Simulation summary

Mg4Ir4SiC (C2, no. 5) (no spin) was studied in r2SCAN, where its incompressibility equals 134 GPa.

Within r2SCAN, LiTl4GaO4 (I-4, no. 82) is found to have a net magnetic moment μ of 0.0 Bohr magnetons per atom.

Within r2SCAN, TiN (P6_3/mmc, no. 194) is found to have an E_form of -1.9 eV atom⁻¹. As measured, TiN (fcc, Fm-3m) has a formation enthalpy of -338 kJ/mol.

Within r2SCAN, Fe11Al5O24 (P1) is found to have a net magnetic moment μ of 0.0 Bohr magnetons per atom.

Within r2SCAN, from the elastic constants, Ti2VC3 (I4/mmm, no. 139) is found to have a vL (polycrystal) of 10.32 km s⁻¹, a polycrystalline transverse sound velocity of 6.29 km s⁻¹ and a θD from the elastic constants Cij of 970 K.

monoclinic BaBiO3 (C2/m, no. 12) was studied in r2SCANh, where its theoretical smallest direct gap equals 1.94 eV, its density equals 7.98 g/cm^3 and its decomposition energy (negative if stable) equals -30 meV/atom. In experiments on BaBiO3 (orthorhombic), the density is 7.88 g/cm³.

Within PBEsol, La3Y4Ni3 (P6_3mc, no. 186) is found to have a net magnetic moment μ of 0.0 Bohr magnetons per atom.

Within r2SCAN+rVV10, Cs2AgCuCl6 (Fm-3m, no. 225) is found to have an E_form of -1.4 eV atom⁻¹.

Tl2MnCr2O6 (C2/c) was studied in r2SCAN+rVV10, where its V/N equals 15 Å^3/atom.

CNCl (Pmmn, no. 59) was studied in r2SCAN+D4, where its density equals 1.72 g/cm^3.

MnFeScTe3 (P-6c2, no. 188) was studied in r2SCAN, where its spin polarisation of the current along its most favourable direction equals 0.0 %, its maximum altermagnetic splitting ΔE_max equals 0.35 eV and its altermagnetic (AM) stabilisation energy ΔE = min(E_non-AM) − min(EAM) equals 4.5 meV per magnetic atom.

Within r2SCAN+rVV10, Na5InS4 (P2_1/m, no. 11) is found to have a net magnetic moment μ of 0.0 Bohr magnetons per atom.

Within r2SCANh, Ra2TiPoO6 (Fm-3m, no. 225) is found to have a V/N of 15 Å^3/atom.

NiO (Fm-3m, no. 225) was studied in r2SCAN+U+rVV10, where its theoretical smallest direct gap equals 3.87 eV. In experiments on NiO (R-3m), the band gap is 4.0 eV (powder, O K-edge x-ray emission and absorption).

Li2CaF4 (P4/nmm, no. 129) was studied in HSE06, where its theoretical smallest direct gap equals 9.78 eV.

MnRhBi (F-43m) was studied in r2SCAN, where its E_form equals -0.2 eV atom⁻¹.